Compound; Space group; System; Functional; V/N [Å3/atom]; observed
tetragonal hafnium dihydride; -; -; RPBE; 9.0; volume 8.77 Å³/atom (diffraction)
rock-salt lead(II) selenide; -; -; DFT-PBE; 30.0; volume 28.71 Å³/atom (diffraction)
Heusler YAu2In; Fm-3m; -; DFT (LDA); 19.7; volume 20.47 Å³/atom (diffraction)
MgS₂; No. 205; -; DFT-PBEsol; 18.6; -
hexagonal diamond tin; -; -; GFN1-xTB (tight binding); 34.5; Sn (I41/amd): volume 27.06 Å³/atom (298 K, diffraction)
B2 YMg; No. 221; -; DFT-PBEsol; 26.5; volume 27.65 Å³/atom (diffraction)
GeSi3; P3m1; -0.5% uniaxial strain along [0001]; Tersoff (force field); 20.6; -
MgCdHgS₃; No. 156; -; PBE+D3(BJ); 24.4; -
AlCu; No. 194; -; PET-MAD-S 1.6 (machine-learned potential); 13.3; AlCu (C2/m): volume 14.03 Å³/atom (diffraction)
hcp rhenium; No. 194; -; DFT-r2SCAN; 14.7; volume 14.71 Å³/atom (diffraction)
Cu₂AgSn; No. 187; -; DFT-PBE; 18.3; -
GaAlP2; P-4m2; -; GFN1-xTB (tight binding); 21.9; -
spinel magnesium orthosilicate; -; under biaxial strain of -0.8% in the (001) plane; rigid-ion Morse (force field); 9.6; unstrained Mg2SiO4 (Fd-3m): volume 9.36 Å³/atom (diffraction)
Al2PAs; P3m1; -; DFT-PBE; 22.2; -
Ti3InN4; Pm-3m; -; DFT (LDA); 9.9; -
fcc platinum; -; under biaxial strain of +1.2% in the (001) plane; DFT-PBE; 15.8; unstrained Pt (Fm-3m): volume 15.08 Å³/atom (diffraction)